First-principles data

AuRbSe in Cmcm was studied in HSE06 hybrid DFT, where its calculated band gap equals 2.66 eV. PbTi₂C in P6₃/mmc was studied in r2SCAN+rVV10, where its volume equals 15.4 Å³ per atom. Within r2SCAN meta-GGA, AgS in P6̄m2 is found to have a volume of 22.2 Å³ per atom. Within r2SCAN+rVV10, LuCI in P2₁/c is found to have a magnetic moment of 0.00 μB per atom. NbON in Pmmn was studied in HSE06 hybrid DFT, where its calculated least direct gap equals 1.95 eV. As measured, NbON (P21/c) has a band gap of 2.1 eV (film). NbOF₃ (niobium oxytrifluoride) in Cm was studied in r2SCAN+rVV10, where its lowest optical vibration equals 80 cm⁻¹ and its total width of the hyperbolic ranges equals 681 cm⁻¹. Within DFT (PBEsol), PdIrLi₂ in R3̄m is found to have a resistivity at 300 K of a square wire 8 nm wide of 9.6 μΩ cm. Within r2SCAN+rVV10, half-Heusler PtLuSb is found to have an electron effective mass of 0.05 electron masses. MgSb₂O₄ in P4₂/mbc was studied in r2SCAN meta-GGA, where its calculated least direct gap equals 2.82 eV. Within r2SCAN+rVV10, LuOsC in P4/mmm is found to have a magnetic moment of 0.00 μB per atom. Within r2SCAN+rVV10, NbO2I in P4mm is found to have a density of 4.76 g/cm³, an energy above competing phases of 223 meV/atom and a cohesive energy of 5.49 eV/atom. Within r2SCAN meta-GGA, La₂SiI in R3̄m is found to have a formation energy of -1.19 eV per atom.